MS2 predicts that MnZnC2O6 (R-3) has a computed band gap of 2.79 eV.
DFT (PBE) predicts that InGaAl2P4 (P3m1) (P3m1 order with 20% unlike pairs) (remark: doubtful: it includes the strain energy of another functional's geometry) has an energy relative to the P3m1 order with 40% unlike pairs of 1.829 meV/atom.
DFT (PBE) predicts that FeCoB2 (Pmn21) has a density of states within about 0.2 eV of the Fermi level of 0.603 states/eV per atom, a spin polarisation near the Fermi level of -66.17 % and a largest spin moment on one atom of 1.253 μB.
Stillinger-Weber (force field) gives CdHgSTe (P3m1) (+1% uniaxial strain along [0001]) (remark: without LO-TO splitting) a highest zone-center phonon frequency of 328 cm-1.
DFT (PBE) gives Hf2Nb (P-3m1) a lattice constant a of 3.216 Å, a lattice constant c of 14.25 Å, a density of 11.71 g/cm³, a mean distance to the nearest neighbour of 2.940 Å, a shortest distance from Hf to its first shell of neighbours of 2.982 Å and a longest distance from Hf to its first shell of neighbours of 3.216 Å.
r²SCAN+rVV10 gives cubic lanthanum ferrite a density of states within about 0.2 eV of the Fermi level of 0.310 states/eV per atom, a spin polarisation near the Fermi level of -37.73 % and a largest spin moment on one atom of 3.575 μB. Experiment gives LaFeO3 (orthorhombic perovskite, Pnma) an ordered moment of 4.6 μB (for Fe).
DFT (r2SCAN) gives Li3AgCr2O6 (C2/m) a largest spin moment on one atom of 2.200 μB.
HSE06@PBE predicts that a two-dimensional structure of ZrPtS2Se2 has a computed smallest direct gap of 1.604 eV.
DFT (PBEsol) predicts that Hf2NbO6 (P-3m1) has a volume of 10.4 Å³/atom.
DFT (LDA) predicts that B3As3N8 (Pm) (remark: doubtful) has a hole mass (harmonic mean over directions) of 1.390 m_e.
SevenNet-0 (machine-learned potential) predicts that NbSnO4 (Cmmm) (at 3 GPa) has a volume of 12.3 Å³/atom.
DFT (PBEsol) predicts that rock-salt cesium chloride (Fm-3m) has a density of 3.374 g/cm³, a mean distance to the nearest neighbour of 3.460 Å, a lattice constant a of 6.920 Å and a mean distance from the Cs site to its 6 nearest neighbours of 3.460 Å. When it is measured, the density is 3.23 g/cm³ (halite type, high-temperature phase) and a = 6.94 Å (β, NaCl type).
DFT (LDA) gives Na2CsScF6 (I4/m) a computed band gap of 4.78 eV.
rSCAN predicts that TaWGe2Si2 (Cm) (remark: doubtful: it includes the strain energy of another functional's geometry) has a formation energy of -0.16 eV/atom.
PET-OMat-S (machine-learned potential) predicts that CaVCrO4 (Imma) has a volume of 12.5 Å³/atom.
DFT (r2SCAN) gives NbMo2CN2 (P3m1) a formation energy of -0.60 eV/atom.
PW91 predicts that Li2TaNbO6 (R-3) (-1% uniaxial strain along [1-100]) has an energy relative to the unstrained cell of 0.757 meV/atom and a uniaxial stress, positive in tension of -2.217 GPa.
DFT (PBEsol) predicts that phosphorus pentasulfide (Fdd2) (remark: doubtful) has a hole mass (harmonic mean over directions) of 1.325 m_e.
HSE03 gives a two-dimensional structure of ordered W0.5Mo0.5Te2 (+1.5% uniaxial strain along a shortest lattice vector) a computed band gap of 1.32 eV.
DFT (PBEsol) gives ordered W0.75Mo0.25Se3 (P4) a mean electron effective mass of 0.32 m_e.
DFT (PBE) gives beta-quartz silica an energy relative to the Cm structure of 0.09 meV/atom.
revTPSS predicts that CoMo (Pm-3m) (on the lattice of WMo) has a net magnetic moment of 1.24 μB/atom.
DFT (PBE) predicts that MnFeCo6 (P4/mmm) has a density of 8.684 g/cm³, a mean distance to the nearest neighbour of 2.498 Å, a lattice constant a of 5.010 Å, a lattice constant c of 3.538 Å and a mean distance from the Co site to its 12 nearest neighbours of 2.504 Å.
DFT (LDA) predicts that magnesium telluride (F-43m) has a volume of 32.5 Å³/atom. When MgTe (P63mc) is measured, the volume is 33.00 Å³/atom (diffraction).